DFT results

Calculations on Co5IrTi2 (Amm2) with DFT (PBEsol) yield an energy of formation of -0.32 eV per atom. Calculations on Sr2TaSnO6 (P4/mmm) with DFT (PBE) yield an energy of formation of -2.52 eV per atom. Calculations on SmCo9NiAu3 (Fmm2) with DFT (PBE) yield a volume of 14.3 Å³ per atom. Calculations on GaAlCu2O4 (P-3m1) with TPSS yield a calculated smallest direct gap of 2.113 eV. Calculations on ZrTa2C3 (Cmcm) with PET-OMat-S (machine-learned potential) yield an energy of formation of -0.76 eV per atom. With DFT (PBEsol), we obtain for Zn3MgO4 (Amm2) (under uniaxial strain of -2% in the [100] direction) a longest distance from Zn to its first shell of neighbours of 2.016 Å and a mean transverse strain of 0.919 %. With DFT (LDA), we obtain for PbAl2ZrO6 (P4/mmm) (on the lattice of BaAl2ZrO6) a calculated smallest direct gap of 2.595 eV. With DFT (PBEsol), we obtain for Zn2SnSe2Te (P-3m1) a volume of 22.2 Å³ per atom. Calculations on RbTeSeO6 (Imma) with DFT (PBE) yield a calculated band gap of 0.00 eV. With DFT (r2SCAN), we obtain for Sn2Si3GeSb8 (Pm) an energy of formation of 0.25 eV per atom. Calculations on CaCdMg2Se4 (Cm) with DFT (PBEsol) yield a volume of 28.6 Å³ per atom. Calculations on AlZnScO4 (R3m) with MACE-MPA-0 (machine-learned potential) yield a volume of 11.1 Å³ per atom. With PBE+U, we obtain for Co3Eu3Sb4 (I-43d) an energy of formation of -0.34 eV per atom. Calculations on Ga2SbCl (P-6m2) with rev-vdW-DF2 yield a density of 4.335 g/cm³, a mean distance to the nearest neighbour of 2.619 Å, a lattice constant a of 3.657 Å, a lattice constant c of 19.62 Å and a mean distance from the Ga site to its first shell of neighbours of 3.119 Å. Calculations on CuPd3Fe2C (Fd-3m) with DFT (PBE) yield a volume of 12.8 Å³ per atom. With DFT (r2SCAN), we obtain for a sheet of CdI2 an electron affinity of 3.75 eV. Calculations on Ru2NbTi (Pmma) ((001) biaxial strain, ε = -2%) with DFT (PBE) yield a calculated band gap of 0.00 eV. As measured, unstrained ZnGeN2 (Pna21) has a volume of 11.40 Å³/atom (diffraction). Calculations on beta-NaFeO2-type ZnGeN2 ((010) biaxial strain, ε = +2.4%) with SevenNet-0 (machine-learned potential) yield a volume of 12.1 Å³ per atom. Calculations on Bi4Pd4SrBa (C2/m) with DFT (PBE) yield a volume of 27.3 Å³ per atom. Calculations on Bi3Te2O (P-3m1) with PBE+rVV10L yield a density of states within about 0.4 eV of the Fermi level of 0.338 states/eV per atom. Calculations on InMo3Te3 (P63/m) (under uniaxial strain of +2% in the [11-20] direction) with DFT (r2SCAN) yield an energy relative to the unstrained cell of 0.944 meV/atom and a uniaxial stress, positive in tension of 0.541 GPa. With DFT (PBE), we obtain for NbLuO4 (P21) a calculated smallest direct gap of 2.967 eV. Calculations on AlNiPtAs (Pmn21) ((001) biaxial strain, ε = +1.5%) with DFT (PBE) yield a volume of 15.3 Å³ per atom. With DFT (PBE), we obtain for TiZr2HfO8 (P-42m) (pressure: 7.5 GPa) a calculated smallest direct gap of 3.511 eV.